At the PET-OMAD-S (machine-learned potential) level, Pt$_6$Zn$_8$Al [R$\bar{3}$, rhombohedral] shows a Hill shear modulus of 38.63 GPa, an isotropic Young's modulus in the Voigt–Reuss–Hill (VRH) scheme of 106.2 GPa, a second-order elastic constant C$_{11}$ of 197.7 GPa, a second-order elastic constant C$_{12}$ of 112.7 GPa, a second-order elastic constant C$_{13}$ of 101.7 GPa and a second-order elastic constant C$_{33}$ of 251.0 GPa. According to r²SCAN, Tl$_3$SbAs$_2$Te$_6$ [C2/m, monoclinic] has a Hill shear modulus of 20.44 GPa, an isotropic Young's modulus in the Voigt–Reuss–Hill (VRH) scheme of 51.35 GPa, a mixing energy relative to TlAsTe$_2$ and TlSbTe$_2$ in the R$\bar{3}$m structure of 4.846 meV/atom, a ν (Hill average) of 0.256, a longitudinal wave velocity of the polycrystalline aggregate of 2.957 km/s and a transverse sound velocity v$_t$ of the polycrystalline aggregate of 1.694 km/s. At the MACE-MPA-0 (machine-learned potential) level, Ag$_6$Al [C2/m, monoclinic] shows a Hill shear modulus of 22.53 GPa, an isotropic Young's modulus in the Voigt–Reuss–Hill (VRH) scheme of 61.98 GPa, a ν (Hill average) of 0.376, a longitudinal wave velocity of the polycrystalline aggregate of 3.526 km/s, a transverse sound velocity v$_t$ of the polycrystalline aggregate of 1.573 km/s and a Debye temperature from elastic constants of 203.3 K. At the MACE-MPA-0 (machine-learned potential) level, Zn5SSe3Te [R3m] shows a Hill shear modulus of 24.03 GPa, an isotropic Young's modulus in the Voigt–Reuss–Hill (VRH) scheme of 62.76 GPa, a second-order elastic constant C$_{11}$ of 91.55 GPa, a second-order elastic constant C$_{12}$ of 36.91 GPa, a second-order elastic constant C$_{13}$ of 31.06 GPa and a second-order elastic constant C$_{33}$ of 104.4 GPa. At the PET-MAD-S 1.6+D3(BJ) (machine-learned potential) level, ordered Hg$_{0.75}$Cd$_{0.25}$Te [Pc, monoclinic] shows a Hill shear modulus of 9.41 GPa, an isotropic Young's modulus in the Voigt–Reuss–Hill (VRH) scheme of 26.22 GPa, a largest normal-mode wavenumber at the simulation cell's Brillouin-zone center of 150.6 cm⁻¹, a ν (Hill average) of 0.394, a longitudinal wave velocity of the polycrystalline aggregate of 2.710 km/s and a transverse sound velocity v$_t$ of the polycrystalline aggregate of 1.134 km/s. According to MACE-MPA-0 (machine-learned potential), Y$_2$FeNiGe$_4$ [Amm2, orthorhombic] has a Hill shear modulus of 28.38 GPa, an isotropic Young's modulus in the Voigt–Reuss–Hill (VRH) scheme of 77.23 GPa, a ν (Hill average) of 0.361, a longitudinal wave velocity of the polycrystalline aggregate of 4.432 km/s, a transverse sound velocity v$_t$ of the polycrystalline aggregate of 2.068 km/s and a Debye temperature from elastic constants of 263.4 K. At the PET-OMat-S (machine-learned potential) level, Mg$_3$RuPd$_2$Ge$_3$ [P$\bar{6}$2m, hexagonal] shows a Hill shear modulus of 39.33 GPa, an isotropic Young's modulus in the Voigt–Reuss–Hill (VRH) scheme of 104.3 GPa, a second-order elastic constant C$_{11}$ of 166.7 GPa, a second-order elastic constant C$_{12}$ of 93.22 GPa, a second-order elastic constant C$_{13}$ of 67.44 GPa and a second-order elastic constant C$_{33}$ of 126.7 GPa. At the GGA-PBEsol level, Mg3BN3 [P4/mmm] shows a Hill shear modulus of 51.13 GPa, an isotropic Young's modulus in the Voigt–Reuss–Hill (VRH) scheme of 134.2 GPa, a second-order elastic constant C$_{11}$ of 277.4 GPa, a second-order elastic constant C$_{12}$ of 21.74 GPa and a second-order elastic constant C$_{13}$ of 51.35 GPa. At the MACE-MPA-0 (machine-learned potential) level, HgSe [Cmc2$_1$, orthorhombic] shows a Hill shear modulus of 12.58 GPa, an isotropic Young's modulus in the Voigt–Reuss–Hill (VRH) scheme of 34.14 GPa, a second-order elastic constant C$_{11}$ of 57.70 GPa, a second-order elastic constant C$_{12}$ of 35.45 GPa, a second-order elastic constant C$_{13}$ of 26.50 GPa and a second-order elastic constant C$_{33}$ of 66.17 GPa. Experiment gives HgSe (F-43m) a shear modulus of 14.8 GPa (isotropic average of measured elastic constants). According to Stillinger-Weber (force field), ordered Cd$_{0.4}$Hg$_{0.6}$S$_{0.2}$Te$_{0.8}$ [Cm, monoclinic] has a Hill shear modulus of 17.54 GPa, an isotropic Young's modulus in the Voigt–Reuss–Hill (VRH) scheme of 46.75 GPa, a ν (Hill average) of 0.333, a longitudinal wave velocity of the polycrystalline aggregate of 3.129 km/s, a transverse sound velocity v$_t$ of the polycrystalline aggregate of 1.566 km/s and a Debye temperature from elastic constants of 165.1 K. According to MACE-MPA-0 (machine-learned potential), MgPtGa$_3$ [I4mm, tetragonal] has a Hill shear modulus of 20.10 GPa, an isotropic Young's modulus in the Voigt–Reuss–Hill (VRH) scheme of 55.24 GPa, a second-order elastic constant C$_{11}$ of 80.30 GPa, a second-order elastic constant C$_{12}$ of 66.75 GPa, a second-order elastic constant C$_{13}$ of 54.89 GPa and a second-order elastic constant C$_{33}$ of 163.1 GPa. At the PET-OMat-S (machine-learned potential) level, Cs$_2$YbBr$_4$ [I4/mmm, tetragonal] shows a Hill shear modulus of 3.84 GPa, an isotropic Young's modulus in the Voigt–Reuss–Hill (VRH) scheme of 10.52 GPa, a second-order elastic constant C$_{11}$ of 31.51 GPa, a second-order elastic constant C$_{12}$ of 7.67 GPa, a second-order elastic constant C$_{13}$ of 5.11 GPa and a second-order elastic constant C$_{33}$ of 23.36 GPa. At the PET-OMat-S (machine-learned potential) level, Li2AlGaTeSe3 [P1] shows a Hill shear modulus of 17.14 GPa, an isotropic Young's modulus in the Voigt–Reuss–Hill (VRH) scheme of 43.90 GPa, a largest normal-mode wavenumber at the simulation cell's Brillouin-zone center of 365.9 cm⁻¹, a mixing energy relative to Li$_2$AlGaTe$_4$ and Li$_2$AlGaSe$_4$ in the Pc structure of 8.150 meV/atom, a ν (Hill average) of 0.281 and a longitudinal wave velocity of the polycrystalline aggregate of 3.811 km/s. According to GGA-PBEsol, TlHClBr [Cm, monoclinic] has a Hill shear modulus of 0.78 GPa, an isotropic Young's modulus in the Voigt–Reuss–Hill (VRH) scheme of 2.30 GPa, a ν (Hill average) of 0.465, a longitudinal wave velocity of the polycrystalline aggregate of 1.765 km/s and a transverse sound velocity v$_t$ of the polycrystalline aggregate of 0.452 km/s. At the PET-OMat-S (machine-learned potential) level, NbNi2Al [P63/mmc] shows a Hill shear modulus of 83.29 GPa, an isotropic Young's modulus in the Voigt–Reuss–Hill (VRH) scheme of 215.5 GPa, a second-order elastic constant C$_{11}$ of 286.4 GPa, a second-order elastic constant C$_{12}$ of 119.6 GPa, a second-order elastic constant C$_{13}$ of 106.3 GPa and a second-order elastic constant C$_{33}$ of 329.3 GPa. According to PET-OMat-S (machine-learned potential), Co$_5$Cu$_2$ [C2/m, monoclinic] has a Hill shear modulus of 79.12 GPa, an isotropic Young's modulus in the Voigt–Reuss–Hill (VRH) scheme of 206.6 GPa, a ν (Hill average) of 0.305, a longitudinal wave velocity of the polycrystalline aggregate of 5.606 km/s, a transverse sound velocity v$_t$ of the polycrystalline aggregate of 2.966 km/s and a Debye temperature from elastic constants of 442.2 K.